Be2 Cd1 Se3 in #9; DFT (PBEsol); E_f: -0.68 eV per atom
Cs1 Cu1 O1 in #139; DFT (PBEsol); C33: 51.41 GPa; C44: 4.48 GPa; polycrystalline Poisson's ratio ν (Hill average): 0.350; polycrystalline P-wave velocity: 2.811 km/s; speed of sound (shear waves, polycrystal): 1.352 km/s; θ_D^el: 157.6 K
Au1 Bi1 Sn1 in #8, lattice fixed to that of InSnBi; OFR2; computed energy gap: 0.00 eV
Li2BaSiO4 in I-42m, +2% biaxial strain in the (100) plane; DFT (r2SCAN); strong optical absorption onset E_onset at 10 μm⁻¹: 6.613 eV; reflectance at 589 nm: 7.472 %; real part of the complex refractive index at 589 nm: 1.752; extinction coefficient k at 589 nm: 0.000; real part of the complex refractive index at 193 nm: 2.186; extinction coefficient k at 193 nm: 0.104
Ni1 Pt8 in #139; EAM (force field); C44: 90.05 GPa; polycrystalline Poisson's ratio ν (Hill average): 0.383; polycrystalline P-wave velocity: 4.275 km/s; speed of sound (shear waves, polycrystal): 1.863 km/s; θ_D^el: 256.6 K
C₁₀H₂F₄O₂S in #2; HSE06+D3; computed energy gap: 4.13 eV
B1 N4 Sc1 Y2 in #47; PET-MAD-S 1.6 (machine-learned potential); E_f: -0.80 eV per atom
Co7 Ni2 Pd1 in #156; SevenNet-l3i5 (machine-learned potential); bulk elastic modulus: 213 GPa
IrSn2 in Fm-3m, +1.6% biaxial strain in the (001) plane, other dimensions held; DFT (r2SCAN); mean nearest-neighbor separation: 2.790 Å; shortest Ir–X distance (X in the first shell): 2.790 Å; first-shell Ir bond distance (max.): 2.790 Å
Nb6 Ta1 in #139, biaxial ε_∥ = +0.8%, (001) plane; hybrid DFT (HSE06) (remark: doubtful: the k-mesh, or the interpolation on it, may be too coarse); N(E) within ~0.2 eV of E_F: 1.151 states/eV per atom
F1 Hf1 N1 in #166; SevenNet-0 (machine-learned potential); C44: 84.73 GPa; polycrystalline Poisson's ratio ν (Hill average): 0.353; polycrystalline P-wave velocity: 5.155 km/s; speed of sound (shear waves, polycrystal): 2.460 km/s; θ_D^el: 364.0 K
Ta1 Te6 Zr2 in #12; rev-vdW-DF2; volume per atom: 28.6 Å³ per atom
rock-salt InP in Fm-3m, +2.4% uniaxial strain along [110]; GAM; volume per atom: 22.0 Å³ per atom [experiment: unstrained InP (F-43m): volume 25.27 Å³/atom (diffraction)]
Cl3 H4 N1 Pb1 in #146; TASK; harmonic mean of the directional hole effective masses: 0.473 m_e
Mg1 Po4 Zn3 in #215; hybrid DFT (HSE06); computed smallest direct gap: 0.707 eV; harmonic mean of the directional hole effective masses: 0.109 m_e; Voigt–Reuss–Hill shear modulus: 16.40 GPa; Hill-averaged Young's modulus: 43.00 GPa; C11: 52.40 GPa; C12: 30.62 GPa
BaSrZr2O6 in Pmm2; DFT (PBEsol); low-frequency dielectric constant: 117.8